tetragonal MgBeZn₂O₄ (100) (I4̄2m, #121), thickness t = 4.4 Å by hybrid DFT (HSE06) → calculated band gap 1.57 eV
tetragonal Mg₂Pd₄Pt₂B (I4/mmm, #139) by sX-LDA (remark: doubtful: it includes the strain energy of another functional's geometry) → energy of mixing from Mg2Pt6B and Mg2Pd6B in the Fm-3m structure -16.96 meV/atom
tetragonal NbVB (I4/mmm, #139) by r2SCAN+SOC → density of states within about 0.4 eV of the Fermi level 0.439 states/eV per atom
tetragonal Nb₃Au₂ (I4/mmm, #139), Fe-for-Au substitution, sublattice concentration 1/10 by hybrid DFT (HSE06) (remark: doubtful: it includes the strain energy of another functional's geometry) → substitution energy 1.00 eV
baddeleyite-type TaNO (100), thickness t = 14.7 Å by HSEsol → calculated smallest direct gap 2.661 eV [experiment: bulk TaNO (P21/c): smallest direct gap = 2.67 eV (powder, optical)]
KCaBr3 (R-3), (10-11) surface, 12.5 Å film by HSE12 (remark: doubtful: it includes the strain energy of another functional's geometry) → surface energy 0.21 J/m²
monoclinic SnSi₇C₈ (C2, #5) by HISS+SOC → calculated widest gap near the Fermi level 2.818 eV, calculated gap between filled and empty levels 2.818 eV
rhombohedral Pb₄CdS₃Se₂ (112̄0) (R3m, #160), thickness t = 6.2 Å by EV93 (remark: doubtful: the cell's symmetry or starting geometry may have kept it from a lower structure) → electron affinity 3.35 eV